Mo$_6$PtAg intermetallic in Pm$\bar{3}$, cubic, nickel-on-platinum substitution, 1 in 4 by BEEF-vdW → electronic density of states near the Fermi level (within about 0.4 eV) 0.978 states/eV per atom
BaLaPd2P2 in P-3m1, (11-20) surface, 8.4 Å film by DFT-HSE06 → computed energy gap 0.00 eV
La$_4$Br$_5$Cl in C2/m, monoclinic, neutral bromine vacancy defect (site 2 of 3), 30-atom cell, from the pure elements by PET-MAD-S 1.6 (machine-learned potential) → formation energy 4.27 eV
cobalt aluminum silicide Co$_2$AlSi$_2$ in P$\bar{3}$m1, trigonal, arsenic-on-cobalt substitution, 16.7% As by DFT-HSE06 → electronic density of states near the Fermi level (within about 0.4 eV) 0.236 states/eV per atom
indium gallium tungsten oxide InGaWO$_6$ in P$\bar{4}$2$_1$m, tetragonal, (100) facet, 4.7 Å film by DFT-r2SCAN → E$_{vac}$ − E$_{VBM}$ 7.76 eV
Y$_3$IrNi$_2$Al$_3$ intermetallic in P$\bar{6}$2m, hexagonal, (10$\bar{1}$0) facet, 12.1 Å film by BLYP → electronic density of states near the Fermi level (within about 0.2 eV) 0.841 states/eV per atom
barium strontium magnesium arsenide BaSrMgAs$_2$ in Cmc2$_1$, orthorhombic, (100) facet, 9.0 Å film by HISS+SOC → computed minimum direct band gap 1.248 eV
CoSn in P63/mmc, (10-10) surface, 6.7 Å film by DFT-PBEsol → electronic density of states near the Fermi level (within about 0.2 eV) 0.983 states/eV per atom
MgZn$_2$Al$_2$ intermetallic in I4/mmm, tetragonal, (100) facet, 9.7 Å film by DFT (LDA) (remark: doubtful: it includes the strain energy of another functional's geometry) → surface formation energy 1.15 J m⁻²
K2LiBP2 in C2/m, No. 12 by DFT-PBEsol → hole effective mass m$_h$* harmonically averaged over directions 0.794 m0, VRH shear modulus G 12.08 GPa, VRH Young's modulus 31.03 GPa, max. Γ phonon freq. (computed cell) 1143 cm^-1, Poisson's ratio (Voigt–Reuss–Hill average) 0.285, polycrystalline longitudinal elastic wave velocity v$_l$ 4.678 km/s
barium silver gallium germanide Ba$_2$AgGa$_4$Ge$_3$ in C222, orthorhombic, zinc-on-gallium substitution (site 1 of 3), 1 in 12 by DFT-r2SCAN → electronic density of states near the Fermi level (within about 0.4 eV) 0.314 states/eV per atom
CoC$_4$N$_2$H$_4$Cl$_2$, neutral carbon-on-chlorine antisite defect in a sheet, 26-atom cell by DFT-PBEsol (remark: doubtful) → workfunction 3.96 eV
Ba3YFe2O9 in P-3m1, neutral Ba vacancy (site 1 of 2), 30-atom cell by DFT-PBEsol → electronic density of states near the Fermi level (within about 0.4 eV) 0.259 states/eV per atom, spin polarization near E$_F$ -66.38 %, total spin magnetic moment of the cell 12 μ_B, largest single-site spin moment (m$_{max}$) 2.102 μ_B
PbCdSn$_2$Te$_3$Se in Pmmm, orthorhombic by DFT-HSE06 (remark: doubtful: it includes the strain energy of another functional's geometry) → formation energy per atom -0.37 eV atom⁻¹
(110) AgHS surface in Ama2, orthorhombic, 10.8 Å film by DFT-HSE06 → conduction band minimum below the vacuum level 3.41 eV
tantalum monocarbide (TaC) in I4/mmm, tetragonal, neutral interstitial nitrogen, under -1.6% of biaxial strain in the (001) plane, 32-atom cell, C-rich by DFT-PBEsol → formation energy 4.44 eV
indium gallium aluminum antimonide InGaAlSb$_3$ in P2, monoclinic, silicon-on-indium substitution, 1 in 4 by DFT (LDA) → computed energy of the lowest unoccupied state relative to the highest occupied state 0.000 eV
V$_4$GeSiN$_2$ in P$\bar{6}$m2, hexagonal by HSE12s → electronic density of states near the Fermi level (within about 0.2 eV) 0.690 states/eV per atom
LiCu$_2$TaSe$_2$S$_2$ in P2, monoclinic by GW (G0W0 from r2SCAN) → computed energy gap 2.76 eV
NbPdGa intermetallic in I4mm, tetragonal, (110) facet, 6.1 Å film by TM → computed energy gap 0.00 eV
Al5PSb4 in R3m, (11-20) surface, 8.5 Å film by DFT (LDA) → E$_{vac}$ − E$_{VBM}$ 5.05 eV
(11$\bar{2}$0) Mg$_2$Cd$_3$S$_3$Te$_2$ surface in R3m, rhombohedral, 4.3 Å film by DFT-r2SCAN → surface formation energy 0.30 J m⁻²
Ba2In2O5 in Pmm2, Cd substituting for In (6-fold site), 25% Cd by r2SCANh (remark: doubtful: the k-mesh, or the interpolation on it, may be too coarse) → computed largest gap near E$_F$ 0.671 eV, total spin magnetic moment of the cell 0.500 μ_B, largest single-site spin moment (m$_{max}$) 0.134 μ_B; vs measured: Ba2In2O5 (Ima2): optical gap 2.94 eV (at an unstated temperature, by diffuse reflectance spectroscopy, on a polycrystal)
cadmium zinc sulfide Cd$_6$ZnS$_7$ in F222, orthorhombic, gallium-on-cadmium substitution (site 1 of 3), 1 in 12 by SevenNet-0+D3(BJ) (machine-learned potential) → energy of substitution -0.23 eV